Measurements on SiO2 (P42/mnm) find an optical gap of 8.75 eV (single crystal, 290 K, optical absorption threshold). We ran DFT (LDA) on stishovite (silica) (P42/mnm, no. 136) and found that its calculated widest gap near the Fermi level is 5.575 eV and its calculated gap between filled and empty levels is 5.575 eV.
We ran PET-OMat-S (machine-learned potential) on Mn5Co6Ge (Immm) and found that its volume is 11.5 Å³/atom.
When the (10-10) surface of NaTl2CrCl6 (P-3m1) (6.0 Å film) is calculated with DFT-HSE06, the ionization potential is 7.40 eV.
When a (001) film of ZrS2 (about 13 Å thick, with Te for the outermost S) is calculated with DFT (LDA), the work function is 5.40 eV.
When a neutral As vacancy in Fr2GeAs2 (C2/c) (30-atom cell) is calculated with RS-DDH, the net spin moment of the cell is 1 μB and the largest spin moment on one atom is 0.145 μB.
When a neutral indium antisite on the aluminum site (In_{Al}) (site 2 of 5) in InAl7PAs7 (Cm, no. 8) (32-atom cell, chemical potentials of the pure elements) is calculated with DFT (LDA) (remark: doubtful: it includes the strain energy of another functional's geometry), the formation energy is 0.57 eV.
When AgAuAsPO4 (Pm, no. 6) is calculated with r2SCAN+D3(BJ), the mean distance from P to its 3 nearest neighbours is 1.638 Å and the mean distance from As to its 3 nearest neighbours is 1.771 Å.
We ran MS0 on W2Al5 (P4/mbm, no. 127) and found that its density of states within about 0.4 eV of the Fermi level is 0.427 states/eV per atom.
We ran DFT-HSE06 on the (11-20) surface of BaSrBiAt (R3m) (5.0 Å film) and found that its ionization potential is 3.86 eV.
When Sr2RuCuO6 (R3, no. 146) is calculated with PBEsol+SOC, the largest spin moment on one atom is 1.015 μB and the largest orbital moment on one atom, in size is 0.055 μB.
We ran DFT-r2SCAN on Ti substituting for Ag in AgInTe2 (I-42d) (1 in 8) (remark: doubtful: the moment doesn't fit the electron count, so bands are partly filled on this k-mesh) and found that its net spin moment of the cell is 2.277 μB and its largest spin moment on one atom is 1.608 μB.
We ran HSE03 on a neutral Rh vacancy in TaRh (P4/nmm) (32-atom cell) and found that its density of states within about 0.4 eV of the Fermi level is 0.669 states/eV per atom.
When TiNbAu (P4/nmm, no. 129) is calculated with DFT-PBEsol, the elastic constant C33 is 248.6 GPa, the elastic constant C44 is 53.61 GPa, the Poisson's ratio (Hill average) is 0.348, the longitudinal speed of sound in a polycrystal is 4.661 km/s, the transverse speed of sound in a polycrystal is 2.250 km/s and the elastic Debye temperature is 294.1 K.
We ran PBEsol+D3(BJ) on the (010) surface plane of SrI2 (strontium iodide) (Pbca, no. 61) (15.2 Å thick layer) and found that its ionization potential is 6.27 eV.
We ran DFT-r2SCAN on a neutral antimony-site vacancy (V_{Sb}) (site 2 of 4) in GaAl7As4Sb4 (R3m, no. 160) (48 atoms per supercell) and found that its calculated gap between filled and empty levels is 0.000 eV.
When a gold atom occupying an indium lattice site (Au_{In}) in TlSe-type In0.5Ga0.5Te (dopant: Au, 25%) is calculated with mBEEF, the calculated gap between filled and empty levels is 0.000 eV.
We ran DFT-r2SCAN on La substituting for Sc in Sc3Ir2Ga3 (P31m) (1 in 9) and found that its lattice constant a is 6.774 Å, its lattice constant c is 3.683 Å and its change in volume per atom is 2.850 %.
We ran PET-OMat-S (machine-learned potential) on Ca4MoW2SeO16 (P2, no. 3) and found that its transverse speed of sound in a polycrystal is 2.459 km/s and its elastic Debye temperature is 345.3 K.
We ran DFT-PBEsol on Th2NAsO (P2/m, no. 10) and found that its elastic Debye temperature is 338.8 K.
We ran DFT-r2SCAN on the (110) Ir4Rh surface (I4/m, no. 87) (12.8 Å thick layer) and found that its surface energy is 3.36 J/m2.
We ran DFT-PBEsol on Hf2NbPd15Si3 (Cmmm) and found that its formation energy is -0.74 eV/atom.
We ran HISS on a strontium atom occupying a barium lattice site (Sr_{Ba}) in Ba2Ti5O9 (P4/mmm, no. 123) (1 out of 4) and found that its density of states within about 0.4 eV of the Fermi level is 0.219 states/eV per atom.
We ran optPBE-vdW on a cadmium atom occupying a magnesium lattice site (Cd_{Mg}) (site 2 of 3) in SrMg9Y2 (C2/m, no. 12) (1 out of 27) and found that its density of states within about 0.4 eV of the Fermi level is 0.826 states/eV per atom.
When LaCuGa6 (P4/mmm, no. 123) is calculated with BEEF-vdW, the density of states within about 0.4 eV of the Fermi level is 0.281 states/eV per atom.
We ran r2SCAN+D3(BJ) on a neutral gallium-site vacancy (V_{Ga}) (site 5 of 5) in Ga5AlNP5 (Pm, no. 6) (24 atoms per supercell) (remark: doubtful: the moment doesn't fit the electron count, so bands are partly filled on this k-mesh) and found that its net spin moment of the cell is 2.005 μB and its largest spin moment on one atom is 0.410 μB.
We ran DFT-PBEsol on a neutral Bi vacancy in SrAgBiSe3 (P21/m) (24-atom cell, from the pure elements) and found that its formation energy is 3.26 eV.
We ran DFT-PBEsol on LaLuO3 (lanthanum lutetium oxide) (C2/m, no. 12) and found that its hole mass (harmonic mean over directions) is 2.163 m_e, its shear modulus (Hill average) is 47.11 GPa, its Young's modulus (Hill average) is 126.2 GPa, its highest zone-centre vibration of the computed cell is 563.5 cm⁻¹, its Poisson's ratio (Hill average) is 0.340 and its longitudinal speed of sound in a polycrystal is 4.823 km/s.
When the (001) RhBi2 surface (P21/c, no. 14) (9.3 Å thick layer) is calculated with DFT-r2SCAN, the surface energy is 0.76 J/m2.
We ran DFT-HSE06 on the (110) Ag7Al3 surface (Pmm2, no. 25) (9.4 Å thick layer) (remark: doubtful: it includes the strain energy of another functional's geometry) and found that its surface energy is 0.71 J/m2.
We ran r2SCAN+D3(BJ) on a scandium atom occupying a molybdenum lattice site (Sc_{Mo}) (site 2 of 2) in WTiMo2S8 (Pmm2, no. 25) (1 out of 4) and found that its lattice constant a is 3.256 Å, its lattice constant b is 12.15 Å, its lattice constant c is 5.633 Å, its mean distance from the doped site to its 6 nearest neighbours is 2.500 Å and its change in volume per atom is 2.730 %.
We ran optB86b-vdW+U on trirutile-type MgBi2O6 and found that its calculated gap between filled and empty levels is 0.000 eV.
We ran DFT-r2SCAN on Hg substituting for In in InN (F-43m) (1 in 16) and found that its lattice constant a is 5.010 Å, its mean distance from the doped site to its 4 nearest neighbours is 2.287 Å and its change in volume per atom is 0.618 %.